DFT results

hexagonal GeN₂Sc₃ (space group P6₃/mmc), under an applied pressure of 6 GPa | DFT-r2SCAN | a-axis lattice constant 3.187 Å | cell parameter along the c axis 18.50 Å | density 4.808 g cm⁻³ | mean nearest-neighbour (NN) spacing 2.298 Å
tetragonal Au₄CeGaZn (space group I-4m2) | DFT-PBEsol | a-axis lattice constant 6.944 Å | cell parameter along the c axis 5.321 Å | density 13.76 g cm⁻³ | mean nearest-neighbour (NN) spacing 2.761 Å
monoclinic Br₂Cl₂I₂Rb₂Te (space group C2/m), -1.5% strain applied along the [010] axis | DFT-HSE06 | a-axis lattice constant 11.00 Å | lattice constant b 11.15 Å | cell parameter along the c axis 7.850 Å | density 3.684 g cm⁻³ | mean nearest-neighbour (NN) spacing 2.860 Å | minimum first-shell coordination distance d_min of I 2.928 Å
Sb2O2Se (space group Immm) | DFT-r2SCAN | a-axis lattice constant 3.834 Å | lattice constant b 4.145 Å | cell parameter along the c axis 13.04 Å | density 5.680 g cm⁻³ | mean nearest-neighbour (NN) spacing 2.375 Å | minimum first-shell coordination distance d_min of Se 2.872 Å
monoclinic C₆H₅N₃OS (space group P2₁) | r2SCAN+D3(BJ) | a-axis lattice constant 7.750 Å | cell parameter along the c axis 11.41 Å | density 1.702 g cm⁻³ | mean nearest-neighbour (NN) spacing 1.220 Å | β (conventional cell) 97.49 ° | minimum first-shell coordination distance d_min of S 1.635 Å
NiAs-type NbS (space group P6₃/mmc), -1.5% strain applied along the [1-100] axis | DFT-r2SCAN | a-axis lattice constant 3.265 Å | cell parameter along the c axis 6.658 Å | density 6.684 g cm⁻³ | mean nearest-neighbour (NN) spacing 2.520 Å | minimum first-shell coordination distance d_min of S 2.520 Å | distance from sulfur to the furthest atom in its first coordination sphere 2.523 Å [experiment: unstrained NbS (NiAs type, P63/mmc): a = 3.33, c = 6.39 Å]
orthorhombic O₄TaY (space group Cmc2₁), -1.5% strain applied along the [001] axis | DFT-r2SCAN | a-axis lattice constant 3.865 Å | lattice constant b 15.20 Å | cell parameter along the c axis 5.332 Å | density 7.078 g cm⁻³ | mean nearest-neighbour (NN) spacing 1.997 Å | minimum first-shell coordination distance d_min of Ta 1.879 Å [experiment: unstrained O4TaY (phase not stated): density = 7.5 g/cm³ (Nb-activated phosphor)]
In2B2Al3As7 (space group R3m) | DFT-r2SCAN | a-axis lattice constant 3.936 Å | cell parameter along the c axis 68.42 Å | density 4.648 g cm⁻³ | mean nearest-neighbour (NN) spacing 2.330 Å | minimum first-shell coordination distance d_min of B 2.055 Å | distance from boron to the furthest atom in its first coordination sphere 2.079 Å
triclinic C₁₄H₄Se₁₂ (space group P-1) | r2SCAN+D3(BJ) | a-axis lattice constant 6.441 Å | lattice constant b 6.585 Å | cell parameter along the c axis 12.87 Å | density 3.601 g cm⁻³ | mean nearest-neighbour (NN) spacing 1.493 Å
weberite-type La₃NbO₇ (space group Pnma), -1.2% (100) biaxial strain | DFT-r2SCAN | a-axis lattice constant 7.836 Å | lattice constant b 11.04 Å | cell parameter along the c axis 7.592 Å | density 6.288 g cm⁻³ | mean nearest-neighbour (NN) spacing 2.146 Å | minimum first-shell coordination distance d_min of O 1.939 Å [experiment: La3NbO7 (Pnma): a = 7.747, b = 11.149, c = 7.611 Å (diffraction, on the paper's own axes)]
triclinic C₄H₁₂F₄O₂Se₂Sn₂ (space group P-1), under an applied pressure of 1 GPa | r2SCAN+D3(BJ) | a-axis lattice constant 5.531 Å | lattice constant b 7.460 Å | cell parameter along the c axis 7.687 Å | density 3.254 g cm⁻³ | mean nearest-neighbour (NN) spacing 1.408 Å | minimum first-shell coordination distance d_min of O 1.715 Å
triclinic C₁₈H₁₀Cl₂O₂S₂ (space group P-1), under an applied pressure of 4.5 GPa | r2SCAN+D3(BJ) | a-axis lattice constant 3.498 Å | lattice constant b 8.340 Å | cell parameter along the c axis 10.81 Å | density 2.082 g cm⁻³ | mean nearest-neighbour (NN) spacing 1.262 Å | minimum first-shell coordination distance d_min of C 1.075 Å [experiment: C18H10Cl2O2S2 (P-1): a = 3.861, b = 8.825, c = 11.232 Å (single crystal, 130 K, single-crystal X-ray diffraction, on the paper's own axes)]
PtNO2F6 (space group Cmmm), -0.8% uniaxial strain along [010] | r2SCAN+D3(BJ) | a-axis lattice constant 6.550 Å | lattice constant b 6.822 Å | cell parameter along the c axis 5.560 Å | density 4.746 g cm⁻³ | mean nearest-neighbour (NN) spacing 1.672 Å | minimum first-shell coordination distance d_min of F 1.893 Å
tetragonal Ag₂LiPt₅ (space group I4/mmm), -1.5% (001) biaxial strain | DFT-r2SCAN | a-axis lattice constant 3.852 Å | cell parameter along the c axis 16.21 Å | density 16.54 g cm⁻³ | mean nearest-neighbour (NN) spacing 2.701 Å | minimum first-shell coordination distance d_min of Ag 2.724 Å | distance from silver to the furthest atom in its first coordination sphere 2.910 Å
C4H4As8 (space group P21/c), at 2 GPa | r2SCAN+D3(BJ) | a-axis lattice constant 8.735 Å | lattice constant b 5.973 Å | cell parameter along the c axis 11.82 Å | density 4.265 g cm⁻³ | mean nearest-neighbour (NN) spacing 1.626 Å | minimum first-shell coordination distance d_min of As 1.926 Å
rhombohedral Ga₄In₃P₃Sb₄ (space group R3m), under an applied pressure of 6 GPa | DFT-r2SCAN | a-axis lattice constant 4.130 Å | cell parameter along the c axis 71.89 Å | density 5.645 g cm⁻³ | mean nearest-neighbour (NN) spacing 2.489 Å | minimum first-shell coordination distance d_min of Ga 2.312 Å | distance from gallium to the furthest atom in its first coordination sphere 2.588 Å
Rh10SiGe5 (space group Pm) | DFT-r2SCAN | a-axis lattice constant 5.471 Å | lattice constant b 3.926 Å | cell parameter along the c axis 10.47 Å | density 10.49 g cm⁻³ | mean nearest-neighbour (NN) spacing 2.412 Å | β (conventional cell) 90.02 °
orthorhombic AlAsGaSb (space group Pmc2₁) | DFT-r2SCAN | a-axis lattice constant 4.176 Å | lattice constant b 7.220 Å | cell parameter along the c axis 6.878 Å | density 4.699 g cm⁻³ | mean nearest-neighbour (NN) spacing 2.517 Å
monoclinic Ag₃Al₂Co₂ (space group C2/m), -2.4% (001) biaxial strain | DFT-r2SCAN | a-axis lattice constant 8.754 Å | lattice constant b 2.780 Å | cell parameter along the c axis 8.143 Å | density 8.313 g cm⁻³ | mean nearest-neighbour (NN) spacing 2.517 Å | minimum first-shell coordination distance d_min of Ag 2.644 Å
monoclinic AgAuIn₅Pd₅ (space group Cm), -0.5% (100) biaxial strain | DFT-r2SCAN | a-axis lattice constant 9.679 Å | lattice constant b 5.616 Å | cell parameter along the c axis 9.025 Å | density 9.552 g cm⁻³ | mean nearest-neighbour (NN) spacing 2.749 Å | minimum first-shell coordination distance d_min of Pd 2.719 Å
CoNiAl (space group P3m1) | DFT-PBEsol | a-axis lattice constant 2.605 Å | cell parameter along the c axis 12.03 Å | density 6.796 g cm⁻³ | mean nearest-neighbour (NN) spacing 2.429 Å
rhombohedral B₄Ga₃N₄P₃ (space group R3m), under an applied pressure of 4.5 GPa | r2SCAN+rVV10 | a-axis lattice constant 2.949 Å | cell parameter along the c axis 60.38 Å | density 4.397 g cm⁻³ | mean nearest-neighbour (NN) spacing 1.798 Å | minimum first-shell coordination distance d_min of P 1.848 Å | distance from phosphorus to the furthest atom in its first coordination sphere 1.951 Å
tetragonal As₂Ba₃OZn (space group P4/mmm), under an applied pressure of 1 GPa | DFT-r2SCAN | a-axis lattice constant 4.614 Å | cell parameter along the c axis 10.64 Å | density 4.716 g cm⁻³ | mean nearest-neighbour (NN) spacing 2.521 Å | minimum first-shell coordination distance d_min of As 2.264 Å | distance from arsenic to the furthest atom in its first coordination sphere 2.264 Å
Mo3Ir2Cu3 (space group R32) | DFT-r2SCAN | a-axis lattice constant 7.121 Å | cell parameter along the c axis 7.649 Å | density 12.80 g cm⁻³ | mean nearest-neighbour (NN) spacing 2.506 Å
rhombohedral Al₂MgO₄ (space group R3m) | DFT-HSE06 | a-axis lattice constant 5.709 Å | cell parameter along the c axis 55.97 Å | density 3.589 g cm⁻³ | mean nearest-neighbour (NN) spacing 1.898 Å | minimum first-shell coordination distance d_min of Al 1.804 Å | distance from aluminum to the furthest atom in its first coordination sphere 2.038 Å [experiment: Al2MgO4 (spinel, Fd-3m): density = 3.58 g/cm³ (transparent ceramic)]
orthorhombic Al₂As₃B₃Sb₂ (space group Imm2) | DFT-r2SCAN | a-axis lattice constant 3.708 Å | lattice constant b 3.759 Å | cell parameter along the c axis 27.56 Å | density 4.795 g cm⁻³ | mean nearest-neighbour (NN) spacing 2.247 Å
tetragonal CGeSi (space group I-4m2), -1.5% (001) biaxial strain | DFT-r2SCAN | a-axis lattice constant 3.332 Å | cell parameter along the c axis 14.88 Å | density 4.534 g cm⁻³ | mean nearest-neighbour (NN) spacing 2.018 Å | minimum first-shell coordination distance d_min of C 1.951 Å | distance from carbon to the furthest atom in its first coordination sphere 2.019 Å
orthorhombic CdO₂Sn (space group Pmm2), under an applied pressure of 8 GPa | r2SCAN+D3(BJ) | a-axis lattice constant 3.714 Å | lattice constant b 11.10 Å | cell parameter along the c axis 4.320 Å | density 7.363 g cm⁻³ | mean nearest-neighbour (NN) spacing 2.126 Å | minimum first-shell coordination distance d_min of O 2.108 Å
Nb3Co2NiSi3 (space group P3m1) | DFT-r2SCAN | a-axis lattice constant 3.854 Å | cell parameter along the c axis 10.55 Å | density 6.603 g cm⁻³ | mean nearest-neighbour (NN) spacing 2.399 Å | minimum first-shell coordination distance d_min of Co 2.364 Å | distance from cobalt to the furthest atom in its first coordination sphere 2.914 Å
FePt6Zn (space group P4/mmm) | DFT-PBEsol | a-axis lattice constant 3.865 Å | cell parameter along the c axis 7.715 Å | density 18.61 g cm⁻³ | mean nearest-neighbour (NN) spacing 2.715 Å
trigonal Au₅In₂Sn₂ (space group P-3m1), under an applied pressure of 2 GPa | DFT-PBEsol | a-axis lattice constant 4.313 Å | density 12.89 g cm⁻³ | mean nearest-neighbour (NN) spacing 2.792 Å | minimum first-shell coordination distance d_min of Au 2.741 Å | volumetric strain -2.714 %
TiV2C2 (space group Immm) | DFT-r2SCAN | a-axis lattice constant 3.000 Å | lattice constant b 4.010 Å | cell parameter along the c axis 9.213 Å | density 5.206 g cm⁻³ | mean nearest-neighbour (NN) spacing 2.037 Å